First-principles data

dinickel germanide [No. 194], Cd incorporated on the Ge sublattice, 25% Cd | revPBE | D(E) averaged from about 0.4 eV below to about 0.4 eV above E_F 0.669 states/eV per atom
tungsten ditelluride, Bi incorporated on the W sublattice in a sheet, under -0.75% of biaxial strain in its plane, 25% Bi | MS2 | workfunction 4.47 eV
Mg [R-3m], (11-20) surface, 9.6 Å film | EAM (force field) | surface formation energy 0.45 J m-2 [experiment: Mg (P63/mmc): mean surface energy = 0.79 J/m²]
MgZn2Te3 [No. 156], neutral Zn monovacancy (site 4 of 4), 36-atom cell | r²SCAN (remark: doubtful: the moment doesn't fit the electron count, so bands are partly filled on this k-mesh) | theoretical width of the largest electronic gap close to E_F 1.495 eV | theoretical E_LUMO − E_HOMO 0.000 eV
hafnium oxide, (001) thin film, about 10 Å thick, with S for the outermost O | GGA-PBE | E_vac − E_CBM 4.44 eV
Co4PdPtNi8 [No. 10] | MACE-MPA-0 (machine-learned potential) | mean atomic volume 11.8 A^3/atom
TaWS2Se2 [No. 8], 2D form, 2 layers | PBE+D3(BJ) | ⟨d_NN⟩ 2.472 Å | thickness between the outermost atoms 9.540 Å | mean spacing of neighbouring layers 6.243 Å
manganese phosphorus trisulfide [No. 12] | DFT-LDA (remark: not the ground state) | maximum site-projected spin moment 4.159 μ_B [experiment: ordered moment = 4.43 μB (monoclinic layered, antiferromagnetic, for Mn, neutron powder diffraction)]
cesium oxide(11-20) surface [No. 166], 6.4 Å film | DFT-LDA | theoretical bandgap energy 1.02 eV [experiment: bulk Cs2O (R-3m): band gap = 2.0 eV (approximate)]
V10B4PbSi [No. 97] | GGA-PBEsol | E_form -0.48 eV atom⁻¹
ScInGa2O6 [No. 156], neutral O monovacancy (next to 4 Ga), 30-atom cell | GGA-PBEsol | mean radial shift ⟨Δr⟩ of the defect's first neighbours (negative if inward) 0.011 Å | maximum host-atom displacement Δr_max 0.354 Å
CdNiSe2 [No. 160] | PET-OMat-S (machine-learned potential) | minimum optical phonon frequency ω_min at the Γ point (imaginary modes negative) 45.06 1/cm
ZrNbC2 [R-3m], (11-20) surface, 6.4 Å film | r²SCAN | surface formation energy 3.23 J m-2
SnS [Pnma], (110) surface, 9.4 Å film | DFT-LDA (remark: doubtful: it includes the strain energy of another functional's geometry) | surface formation energy 0.54 J m-2
LaAuAl3 [I4mm] | GGA-PBE | unit-cell parameter a 4.388 Å | cell length c 10.94 Å [experiment: a = 4.366 Å (295 K)]
GaAlO3 [No. 146] | GGA-PBEsol | mean atomic volume 9.5 A^3/atom
InGaAlSb3 [P3m1], (11-20) surface, 6.7 Å film | GGA-PBEsol | ⟨d_NN⟩ 2.684 Å | height difference between the highest and lowest nuclei in the film 5.238 Å | shortest interatomic distance 2.637 Å
ordered Mg0.5Zn0.5O [No. 160], neutral Zn monovacancy, 28-atom cell | r²SCAN | mean radial shift ⟨Δr⟩ of the defect's first neighbours (negative if inward) 0.235 Å | maximum host-atom displacement Δr_max 0.261 Å
L12 Ni3Fe [Pm-3m] | PET-OMat-S (machine-learned potential) | polycrystalline P-wave velocity 5.739 km s⁻¹ | transverse elastic wave velocity in the polycrystal 3.298 km s⁻¹ | θ_D from the mean sound velocity 490.3 K [experiment: Ni3Fe (phase not stated): Debye temperature = 400 K (calorimetric, approximate value, specific heat)]
tetragonal LaOCl [P4/nmm] | GGA-PBEsol | theoretical smallest valence-to-conduction band gap at the same k-point 3.984 eV
Fe2PtNi [No. 47] | GGA-PBEsol | minimum optical phonon frequency ω_min at the Γ point (imaginary modes negative) 120.8 1/cm
PdNiSi2 [No. 26] | GGA-PBE | D(E) averaged from about 0.4 eV below to about 0.4 eV above E_F 0.287 states/eV per atom
β-silicon nitride, neutral Si monovacancy, 28-atom cell | GGA-PBEsol | mean radial shift ⟨Δr⟩ of the defect's first neighbours (negative if inward) 0.108 Å | maximum host-atom displacement Δr_max 0.162 Å
RhCo [P63/mmc], (10-10) surface, 9.2 Å film | MACE-MPA-0 (machine-learned potential) | surface formation energy 1.97 J m-2
B3P2Sb [No. 156] | DFT-LDA | theoretical smallest valence-to-conduction band gap at the same k-point 1.561 eV
nickel oxide [No. 166], Al incorporated on the Ni sublattice, 1 in 14 | PBE0 (remark: doubtful: the moment doesn't fit the electron count, so bands are partly filled on this k-mesh) | theoretical width of the largest electronic gap close to E_F 4.350 eV | theoretical E_LUMO − E_HOMO 0.000 eV | net spin magnetic moment per cell 1.75 μ_B | maximum site-projected spin moment 1.629 μ_B [experiment: undoped NiO (R-3m): band gap = 3.5 eV (4 K, optical reflectivity)]
Ga4Al4As3Sb5 [No. 1], neutral Ga monovacancy (site 2 of 4), 32-atom cell | GGA-PBEsol | theoretical E_LUMO − E_HOMO 0.000 eV
platinum disulfide(111) surface [No. 205], 10.1 Å film | r²SCAN | ionisation energy 6.19 eV
Pt3Se2Te4(010) surface [No. 8], 6.0 Å film | GGA-PBE | theoretical bandgap energy 0.00 eV
fcc palladium(001) surface, 15.5 Å film | GGA-PBEsol | ⟨d_NN⟩ 2.732 Å | height difference between the highest and lowest nuclei in the film 13.52 Å | shortest interatomic distance 2.722 Å
K4AgAuAs2 [No. 12] | GGA-PBEsol | E_form -0.43 eV atom⁻¹
ordered Ge0.5Si0.5O2 [No. 109] | r²SCAN | theoretical width of the largest electronic gap close to E_F 3.809 eV | theoretical E_LUMO − E_HOMO 3.809 eV